SrBi₂S₆ (P3̄1m) (+2% [11̄00] uniaxial strain, lateral dimensions fixed) was studied in mBEEF, where its energy relative to the unstrained cell equals 2.190 meV/atom and its uniaxial stress, positive in tension equals 1.382 GPa.
Within WC, Li₂NaAuO (P4/mmm) (remark: doubtful: it includes the strain energy of another functional's geometry) is found to have a formation energy of -1.00 eV per atom.
Co₄NbV₃ (I4/mmm) was studied in r2SCAN+rVV10, where its volume equals 12.0 Å³ per atom.
CuS (P6₃mc) (+2.4% biaxial strain parallel to (0001)) was studied in PBEsol, where its volume equals 17.2 Å³ per atom. In the lab, unstrained CuS (P63/mmc) shows a volume of 16.97 Å³/atom (diffraction).
Within PBEsol, GaBP₂ (R3m) (+1.5% biaxial strain parallel to (101̄0)) is found to have an energy relative to the unstrained cell of 5.482 meV/atom and a mean in-plane stress, positive in tension of 3.852 GPa.
Na₂YBiTe₂Se₂ (P2/m) was studied in PET-MAD-S 1.6 (machine-learned potential), where its volume equals 29.6 Å³ per atom.
YZrSnC (P-3m1) was studied in r2SCAN, where its volume equals 20.1 Å³ per atom.
Within r2SCAN, Y2RhAuAl4 (Amm2) is found to have a density of states within about 0.2 eV of the Fermi level of 0.386 states/eV per atom.